Computed values

With r2SCAN meta-GGA, we obtain for AlNb$_{2}$Ti [P4$_{2}$/mmc, No. 131] a volume of 17.2 Å³/atom. Calculations on Y2Rh3Al [R-3m] with DFT (PBEsol) yield a volume of 17.4 Å³/atom. Calculations on Ti$_{4}$Ag [I4/mmm, No. 139] with r2SCAN-L yield a volume of 17.2 Å³/atom. Calculations on Co$_{2}$RuFeZr$_{2}$Sc$_{2}$ [I4mm, No. 107] (-1.2% isotropic strain within the (001) plane) with DFT (PBEsol) yield a volume of 15.2 Å³/atom. Calculations on BiSF [Pnma, No. 62] with PET-MAD-S 1.6+D3(BJ) (machine-learned potential) yield a volume of 18.7 Å³/atom. Calculations on 2H-AlCuO$_{2}$ (+0.8% isotropic strain within the (10$\bar{1}$0) plane) with HSE06 hybrid DFT yield a volume of 10.1 Å³/atom. Experiment gives unstrained AlCuO2 (P63/mmc) a volume of 9.99 Å³/atom (diffraction). With BEEF-vdW, we obtain for HfZr2Cu [P4/mmm] a volume of 20.3 Å³/atom. With mBEEF, we obtain for LiScCuAl [F-43m] a volume of 15.0 Å³/atom. With GFN1-xTB (tight binding), we obtain for In$_{4}$NAs$_{3}$ [R3m, No. 160] (-2.4% isotropic strain within the (0001) plane) a volume of 24.0 Å³/atom. Calculations on SnZnSb$_{2}$ [R3m, No. 160] with PET-MAD-S 1.6 (machine-learned potential) yield a volume of 31.5 Å³/atom. Calculations on SrSi$_{2}$ [P6$_{3}$mc, No. 186] with r2SCAN meta-GGA yield a volume of 24.3 Å³/atom. Experiment gives SrSi2 (P4132) a volume of 23.26 Å³/atom (diffraction). Calculations on Sc2GaN3 [I4/mmm] with PET-OMat-S (machine-learned potential) yield a volume of 11.1 Å³/atom.